With r2SCAN, we obtain for LaY3Se6 (space group No. 43) a hole effective mass mh* harmonically averaged over directions of 0.628 m_e, a highest phonon frequency at q = 0 for the cell used in the calculation of 228.4 1/cm and an energy of mixing ΔE_mix (reference states: La2Se3 and Y2Se3, both in space group Fddd) of 19.32 meV atom⁻¹.

With HSE06, we obtain for ZrW2Si6 (space group No. 21) (remark: doubtful: the average over energy may be far from the value at the Fermi level itself, and can even change the other way) a N(E) within ~0.2 eV of EF of 0.147 states/eV per atom.

Calculations on Mg6SO3Se2 (space group No. 1) (+3% biaxial strain in the (100) plane) with optB88-vdW yield a calculated Eg^dir of 1.573 eV.

In the lab, unstrained MgGeO3 (R-3) shows a highest zone-centre phonon of 722 cm⁻¹ (powder, Raman and infrared spectroscopy). With PBEsol, we obtain for ilmenite-type magnesium metagermanate (space group No. 148) (-3% uniaxial strain along [0001]) (remark: without LO-TO splitting) a maximum zone-center phonon frequency (no LO-TO splitting) of 705 1/cm.

With PBEsol, we obtain for Al3GaP2As2 (space group No. 38) a highest phonon frequency at q = 0 for the cell used in the calculation of 417.6 1/cm.

With N12-SX, we obtain for Mg2AlNbO6 (space group No. 225) an average volume per atom of 10.7 Å³/atom.

Calculations on CsRbBi2S4 (space group C2) (+2.4% shear strain between [100] and [010]) with PET-OMat-S (machine-learned potential) yield a lowest optical phonon frequency at Γ (imaginary shown as negative) of 34.25 1/cm.

With r2SCAN, we obtain for Sr2BeAs2 (space group No. 36) (on the lattice of Sr2BeP2) a N(E) within ~0.2 eV of EF of 0.064 states/eV per atom.